First-principles data

At the DFT-r2SCAN level, RhAl3 in Pmmn shows a resistivity ρ at 300 K of 16.2 micro-ohm cm.
According to DFT-r2SCAN, 1T-TaS2 in P-3m1, No. 164 (ε_[11-20] = +3.6%, uniaxial) has a mean density of states in a window of roughly ±0.2 eV centred on E_F of 0.534 states/eV per atom and an average band velocity magnitude at E_F of 5.176 10⁵ m/s.
At the DFT-PBEsol level, Ga3GeCN3 in Pm, No. 6 (at a pressure of 3 GPa) shows a static dielectric constant κ of 10.7.
At the DFT-HSE06 level, GePtO4 in Cmmm shows a theoretical bandgap of 1.22 eV.
At the MS2 level, LiScAgAl in F-43m, No. 216 shows a mean atomic volume of 16.8 Å³ per atom.
According to BEEF-vdW, AuBiIn in F-43m, No. 216 (remark: without LO-TO splitting) has a highest optical phonon frequency at Γ of 84 cm^-1.
According to DFT (LDA), Pb2SeTe in Pmm2, No. 25 (ε = +2.4% along [010], all other strain components zero) has a softest optical mode frequency at q = 0 (negative if unstable) of -54.54 cm^-1.
According to SevenNet-0 (machine-learned potential), BaCaBi2O4I2 in Amm2, No. 38 ((001)-plane biaxial strain: +2%) has an E_strained − E_unstrained of 5.679 meV/atom and an avg. in-plane stress (+ = tension) of 1.838 GPa.
At the DFT-HSE06 level, SiGe in P-6m2 (at 6 GPa) shows a theoretical smallest valence-to-conduction band gap at the same k-point of 1.371 eV.
At the r2SCAN+D3(BJ)+SOC level, InGa2Al3Sb6 in P3m1, No. 156 (at a pressure of 1 GPa) shows a theoretical smallest valence-to-conduction band gap at the same k-point of 0.292 eV.
At the DFT-HSE06 level, GdSiO in C2/m, No. 12 (ε_[11-20] = +2%, uniaxial) shows a maximum local spin moment of 6.935 μ_B, an E_strained − E_unstrained of 3.685 meV/atom and a uniaxial stress σ (positive in tension) of 3.304 GPa.
According to DD-r2SCANH, GaAl2N3 in Imm2, No. 44 has a theoretical smallest valence-to-conduction band gap at the same k-point of 5.320 eV. As measured, GaAl2N3 (alloy, P63mc) has a band gap of 4.87 eV (film, optical transmittance and reflectance).
At the rVV10 level, InGeSbSe4 in R3m (+2.25% shear strain between [11-20] and [0001]) (remark: without LO-TO splitting) shows a highest optical phonon frequency at Γ of 200 cm^-1.
At the PBEsol+SOC level, VSe2 in P4_2/mnm, No. 136 shows a mean density of states in a window of roughly ±0.2 eV centred on E_F of 0.863 states/eV per atom, a maximum local spin moment of 0.253 μ_B and a magnitude of the largest atomic orbital magnetic moment of 0.004 μ_B.
At the PET-OMAD-S (machine-learned potential) level, SrZnBiH in P3m1, No. 156 shows a mean atomic volume of 21.8 Å³ per atom.
According to DFT-HSE06, Al6P3As2Sb in P-4m2 has a theoretical bandgap of 1.26 eV.